Formula	Symmetry	Functional	Volume [Å³/atom]	measured
Cs2TlAlF6	Fm-3m	DFT (r2SCAN)	18.5	-
PdI2Br	Cc	r2SCAN+rVV10	30.5	-
Au2InGaSe4	I222	r2SCAN+rVV10	25.2	-
Lu2YMg3	P-3m1	DFT (r2SCAN)	26.4	-
TiBr3	P-1	r2SCAN+rVV10	28.1	volume = 27.89 Å³/atom (diffraction)
Ca2Sb	I4/mmm	DFT (PBE)	31.9	Ca2Sb (I4mm): volume = 30.04 Å³/atom (diffraction)
NiCoOF3	Pmn21	r2SCAN+U	10.8	-
RbCN	R3m	DFT (PBEsol)	21.2	-
Ca3SbCl9	Pm-3m	r2SCAN+rVV10	23.9	-
CoNiBe3	P4/mmm	DFT (r2SCAN)	8.4	-
Sc2TiCo2	I4/mmm	DFT (PBE)	16.6	-
Cs2Sn2S5	C2/c	r2SCAN+rVV10	30.7	-
LuVO4	P4/nbm	DFT (r2SCAN)	11.2	LuVO4 (I41/amd): volume = 12.80 Å³/atom (298 K, diffraction)
LiFe2F6	C2	DFT (r2SCAN)	11.1	LiFe2F6 (P42nm): volume = 11.34 Å³/atom (diffraction)
FeB	Pm-3m	DFT (PBE)	7.7	FeB (Pnma): volume = 8.23 Å³/atom (300 K, diffraction)
RbLa2CuS6	C2/m	r2SCAN+rVV10	25.0	-
Zr2AlB3	P-3m1	DFT (r2SCAN)	12.7	-
Cs3NiO2(O2)2	P-1	r2SCAN+U	22.5	-
Mn2Ni2Be	I4/mmm	r2SCAN+rVV10	10.9	-
Mg2Ag3	P42/m	DFT (r2SCAN)	18.0	-
Ba3Ag3Bi2Sb	P3m1	hybrid DFT (HSE06)	33.2	-
Cu2TaNbSe4	P3m1	r2SCAN+rVV10	18.5	-
NaRhGeO4	P-6	DFT (r2SCAN)	10.1	-
B4Se3S3	P63/m	r2SCAN+rVV10	23.0	-
Rb3Ag3P2	R-3m	DFT (r2SCAN)	28.7	-
βII-Li2FeSiO4	-	DFT (PBE)	10.6	volume = 10.44 Å³/atom (diffraction)
Cs3OCl	Cmcm	DFT (r2SCAN)	35.0	Cs3OCl (Pnma): volume = 34.30 Å³/atom (diffraction)
Ba2HgWO6	I4/m	DFT (r2SCAN)	15.1	-
BaCdS2	Pnma	DFT (r2SCAN)	27.3	volume = 26.38 Å³/atom (diffraction)
ZnAl2C2	R-3m	DFT (r2SCAN)	12.9	-
(C3N3Cl3)(Cl2)2	Cm	PBE+D3	21.0	-
chalcopyrite MnSnAs2	-	DFT (r2SCAN)	26.4	-